Calculated properties

r2SCAN meta-GGA predicts that SnSi2CGe2 (Cm) (-1.2% (001) biaxial strain) has a strain energy of 3.174 meV/atom and a mean in-plane stress (negative in compression) of -2.119 GPa.
DFT (PBE) predicts that Sm2Sc2Ni7Si2 (Pbam) has a lattice parameter a of 6.689 Å, a cell parameter along the b axis of 15.74 Å and a unit-cell edge length c of 3.822 Å.
PBE+D3(BJ) gives PbSiAs2 (R3m) a total density of states (TDOS) at E_F of 0.185 states/eV per atom.
PBE+D3(BJ) predicts that a two-dimensional structure of Sn3S4Se2 has an IP of 6.13 eV.
vdW-DF-cx predicts that wurtzite boron nitride (+2% uniaxial deformation along [0001], cell otherwise fixed) has a strain energy of 7.410 meV/atom and an axial stress under uniaxial loading (tensile positive) of 19.15 GPa.
DFT-LDA predicts that α-Sr3P2O8 (R-3m) (-0.8% biaxial strain in the (0001) plane) (remark: without LO-TO splitting) has a top zone-centre optical mode of 1058 1/cm. When unstrained Sr3P2O8 (R-3m) is measured, the highest zone-centre phonon is 1071 cm⁻¹ (powder, Raman).
DFT (PBEsol) gives SrBaTi2O6 (P4/mmm) (+1% (001) biaxial strain) a strain along the (001) plane normal of -0.623 %.
r²SCAN+rVV10 gives TiCrCN (R3m) (remark: not the ground state; doubtful: it includes the strain energy of another functional's geometry) a ΔH_f of -0.98 eV/atom.